Computed values

compound & symmetry & system & theory & result & lab value \\
\hline
rhombohedral NaNdSe$_2$ & R$\bar{3}$m & - & DFT (PBEsol) & largest single-site spin moment (m$_{max}$) 3.066 Bohr magnetons & - \\
hexagonal AgO$_2$Y & P6$_3$/mmc & - & DFT (PBEsol) & lowest Γ-point phonon frequency excluding acoustic modes (imaginary reported as negative) 30.16 cm^-1; one-third of the trace of the high-frequency dielectric tensor 5.112; orientationally averaged refractive index in the long-wavelength limit 2.261; linear birefringence (e-ray index minus o-ray index) -0.085 & - \\
CuO & Cmce & - & DFT (PBEsol) & density of states within about 0.4 eV of the Fermi energy 0.738 states/eV per atom & - \\
orthorhombic Fe$_2$Ni$_3$Pd$_3$ & Pmmm & - & GAM & density of states within about 0.2 eV of the Fermi energy 0.735 states/eV per atom; spin polarization P close to the Fermi level -59.78 %; largest single-site spin moment (m$_{max}$) 3.325 Bohr magnetons & - \\
hexagonal TeTi$_2$ & P6$_3$/mmc & - & r2SCAN+SOC & density of states within about 0.2 eV of the Fermi energy 0.717 states/eV per atom & - \\
cubic manganese disilicide & Fm$\bar{3}$m & - & PBEsol+DMFT & highest long-lived on-site d-electron moment in the paramagnetic (PM) phase 1.420 Bohr magnetons; max. instantaneous d moment 2.208 Bohr magnetons; quasiparticle mass enhancement factor m*/m$_b$ 3.457 & - \\
tetragonal Cu$_4$LuO$_8$Y & I$\bar{4}$ & - & DFT (PBEsol) & formation enthalpy -1.8 eV atom⁻¹ & - \\
palmierite-type strontium orthovanadate & - & -1% biaxial strain in the (10-10) plane & HSE06 hybrid DFT & unit-cell edge length a 5.670 Å; cell length c 19.86 Å; crystallographic density D$_x$ 4.484 g/cm3; average nearest-neighbor distance ⟨d$_{NN}$⟩ 1.871 Å; shortest bond length from O to its first coordination sphere 1.677 Å; largest O–ligand distance in the first coordination shell 1.711 Å & unstrained Sr3V2O8 (trigonal R-3m): a = 5.622, c = 20.115 Å (300 K, powder XRD) \\
tetragonal Au$_4$Bi$_4$Sr & I4/m & - & r2SCAN meta-GGA & single-crystal elastic constant C33 93.28 GPa; single-crystal elastic constant C44 7.65 GPa; Poisson's ratio (Hill) 0.391; polycrystalline longitudinal sound velocity 2.301 km s⁻¹; speed of sound (shear waves, polycrystal) 0.974 km s⁻¹; Debye temperature derived from elastic moduli 108.5 K & - \\
trigonal Mo$_5$Ti & P$\bar{3}$m1 & - & HSE12s & calculated electronic band gap 0.0 eV & - \\
tetragonal CoHfPd & I4mm & - & r2SCAN+rVV10 & magnetic moment per atom 0.4 μB per atom & - \\
tetragonal Fe$_5$Pt$_2$Rh & I4/mmm & - & DFT (PBEsol) & formation enthalpy -0.1 eV atom⁻¹ & - \\